Calculated properties

Pd₆Si (#123), at 2 gigapascals by GFN1-xTB (tight binding) -> cell volume per atom 15.8 Å3/atom
AuGeSb (F-43m), +3% uniaxial strain along [110], other dimensions held by WC -> DOS within ~0.2 eV of EF 0.295 states/eV per atom, ⟨vF⟩ 7.832 10⁵ m/s
Hf₃VTe₈ (#166) by HSE06+D3(BJ) (remark: doubtful) -> highest spin magnetic moment among all atomic sites 1.895 Bohr magnetons
WTi₃O₈ (#71), (001) in-plane biaxial strain of -1.2% by DFT (PBEsol) (remark: doubtful) -> strain energy 6.249 meV/atom, mean biaxial stress (tension positive) -7.414 GPa
ZrAlNi₆ (#123) by DFT (r2SCAN) -> c33 267.1 GPa, c44 121.5 GPa, Poisson's ratio from the Hill-averaged bulk and shear moduli 0.314, polycrystalline longitudinal elastic wave velocity vl 6.084 km/s, S-wave velocity of the polycrystalline material 3.171 km/s, Debye characteristic temperature from elastic data 463.0 K
CaPb₂O₅ (#15) by vdW-DF-cx -> me* 0.22 m₀
C12H12O4 (C2/m), at 4.5 GPa by HSE06+D3(BJ) -> min. optical phonon freq. at Γ (imag. as negative) 34.07 cm⁻¹
FeVSb₂O₈F₂ (#2) by DFT (PBEsol) -> highest spin magnetic moment among all atomic sites 2.518 Bohr magnetons
Hf₂Cu₂GaSiAs₂ (#115) by hybrid DFT (HSE06) (remark: without LO-TO splitting) -> top zone-centre optical mode 282 cm⁻¹
Sc₇Ge₂Te₂ (#44), -0.75% axial strain in the [001] direction by DFT (PBEsol) -> DOS within ~0.4 eV of EF 1.031 states/eV per atom, strain energy 0.478 meV/atom, uniaxial stress σ (positive in tension) -0.699 GPa
Ni₃Ag₂PtCu₉ (#8) by vdW-DF-C09 -> DOS within ~0.4 eV of EF 0.670 states/eV per atom
orthopyroxene MgGeO₃, (001) in-plane biaxial strain of -2.25%, no out-of-plane cell relaxation by hybrid DFT (HSE06) -> average nearest-neighbor distance ⟨dNN⟩ 1.775 Å, smallest first-neighbour distance of oxygen 1.694 Å, distance from oxygen to the furthest atom in its first coordination sphere 1.794 Å
ordered HfSe₀.₂₅S₀.₇₅Te (#8) by r2SCAN+D3(BJ) -> cell volume per atom 27.0 Å3/atom
Hg₂TlAlCl₄ (#8) by DFT (r2SCAN) -> lattice parameter along the a axis 6.236 Å, unit-cell edge length b 13.33 Å, unit-cell parameter c 6.324 Å, mass density 4.946 g cm⁻³, average nearest-neighbor distance ⟨dNN⟩ 2.537 Å, conventional unit-cell parameter β 98.32 deg
KSnH (P21/m) by DFT (PBEsol) -> me* 0.13 m₀
Nb₃Si₅C₈ (#156) by DFT (PBEsol) -> cell volume per atom 11.7 Å3/atom
HfSn₄Se₁₀ (#164), (0001) in-plane biaxial strain of +1%, no out-of-plane cell relaxation by r2SCAN+rVV10 -> orientationally averaged effective hole mass (harmonic average) 0.825 m₀
KIn₃As₂Se₂ (#115) by PBEsol+D3(BJ) (remark: doubtful: it includes the strain energy of another functional's geometry) -> formation enthalpy -0.42 eV atom⁻¹
TiW (P4/mmm) by DFT (r2SCAN) -> DOS within ~0.4 eV of EF 1.470 states/eV per atom, energy per atom referenced to the Fd3̄m atomic arrangement 146.6 meV/atom
TaTi₃C₂Si₂ (#25), at 3 gigapascals by DFT (r2SCAN) -> cell volume per atom 13.6 Å3/atom
ordered Hg₀.₇₅Zn₀.₂₅S₀.₅Se₀.₅ (#156) by MACE-MPA-0 (machine-learned potential) -> formation enthalpy -0.28 eV atom⁻¹
In₆TaVO₈ (#25), (001) in-plane biaxial strain of +0.8% by hybrid DFT (HSE06) -> calculated band gap 1.95 eV
YAg5 (C2/m) by DFT (PBEsol) (remark: doubtful: it relaxed to a cell whose proportions differ from the given one's by over 8%) -> formation enthalpy -0.13 eV atom⁻¹
Mn₅Co₆Ge (#71), -2% axial strain in the [001] direction by DFT (PBEsol) -> DOS within ~0.4 eV of EF 0.656 states/eV per atom, spin polarization P close to the Fermi level 74.86 %, highest spin magnetic moment among all atomic sites 2.774 Bohr magnetons, strain energy 4.377 meV/atom, uniaxial stress σ (positive in tension) -6.271 GPa
BaLa₂FeO₆ (#148), same cell size and shape as BaSc₂FeO₆ by DFT (r2SCAN) (remark: doubtful) -> DOS within ~0.2 eV of EF 0.334 states/eV per atom, spin polarization P close to the Fermi level 80.95 %
ordered In₀.₂₅Ga₀.₅Al₀.₂₅P (#111) by hybrid DFT (HSE06) -> Debye characteristic temperature from elastic data 420.9 K
C₁₄H₁₂F₄At₂N₂ (#14) by DFT-LDA -> cell volume per atom 11.2 Å3/atom
MgAu₄As₂ (#136) by hybrid DFT (HSE06) -> DOS within ~0.4 eV of EF 0.152 states/eV per atom
CaMoO₄ (#125) by DFT (r2SCAN) (remark: doubtful: two programs disagree under PBEsol) -> k (193 nm) 0.666
La₃Cd₂Sn₄ (#12) by r2SCAN+rVV10 -> formation enthalpy -0.69 eV atom⁻¹
YTaO₄ (#4) by SevenNet-l3i5 (machine-learned potential) -> formation enthalpy -3.17 eV atom⁻¹; vs expt.: YTaO4 (M' monoclinic, P2/c): formation enthalpy -2067 kJ/mol (powder, 298 K, oxide melt solution calorimetry with literature oxide enthalpies)
HgBeS₂ (#160) by DFT (PBEsol) -> cell volume per atom 19.3 Å3/atom